Computed values

compound & space group & case & lab value & theory & theoretical minimum direct band gap [eV] \\
\hline
ulexite (NaCaB5O6(OH)6·5H2O) & - & - & - & BEEF-vdW & 5.00 \\
hexagonal phosphorus pentoxide & - & - & - & HSEsol & 8.06 \\
zero-dimensional perovskite Cs4PbBr6 & R-3c & - & optical gap 3.6 eV (powder, 295 K, diffuse reflectance) & DFT (r2SCAN) & 4.29 \\
Cl7Nb3Se5 & P2_1/m & on the r2SCAN+rVV10 structure & band gap 1.49 eV (monoclinic, 300 K) & HSE06 with spin-orbit coupling & 2.03 \\
BaHgS2 & Pmc2_1 & on the r2SCAN+rVV10 structure & - & G0W0 from r²SCAN & 2.29 \\
Cd2SnO4 & Pbam & - & - & DFT-LDA & 0.61 \\
Na2Te & Fm-3m & on the r2SCAN+rVV10 structure & - & G0W0 from r²SCAN & 3.98 \\
Bi7F11O5 & C2 & - & band gap 4.05 eV (UV-vis diffuse reflectance) & HSEsol & 5.29 \\